Calculated properties

KNa4CuO2Se (space group P4/mmm), uniaxial [001] strain of -1.5% | hybrid DFT (HSE06) | calculated band gap 2.86 eV
In2GaN2As (space group P3m1) | MACE-MPA-0 (machine-learned potential) | elastic constant C44 28.76 GPa | Poisson's ratio (Hill average) 0.329 | Vickers hardness (empirical estimate) 5.097 GPa | longitudinal speed of sound in a polycrystal 4.661 km/s | transverse speed of sound in a polycrystal 2.356 km/s | elastic Debye temperature 298.4 K
CsLaS2O8 (space group P-3m1) | r2SCAN+D3(BJ)-ATM | volume 19.6 Å³/atom [experiment: CsLaS2O8 (P21/c): volume = 15.53 Å³/atom (diffraction)]
HfTaAl (space group Ima2) | MACE-MPA-0 (machine-learned potential) (remark: doubtful: it relaxed to a cell whose proportions differ from the given one's by over 8%) | shear modulus (Hill average) 47.69 GPa | Young's modulus (Hill average) 129.0 GPa | Poisson's ratio (Hill average) 0.352 | longitudinal speed of sound in a polycrystal 4.282 km/s | transverse speed of sound in a polycrystal 2.046 km/s | elastic Debye temperature 257.8 K
RbLiSe (space group P4/nmm) | hybrid DFT (HSE06) | calculated band gap 3.28 eV
Sc2TiB6 (space group P6/mmm) | hybrid DFT (HSE06) | density of states within about 0.2 eV of the Fermi level 0.214 states/eV per atom
Si5CGe4 (space group I-4m2), at 3 GPa | DFT (PBEsol) | volume 18.1 Å³/atom
NiAu3Al8 (space group Pm-3m) | optB88-vdW (remark: doubtful; without LO-TO splitting) | highest zone-center phonon 313 cm-1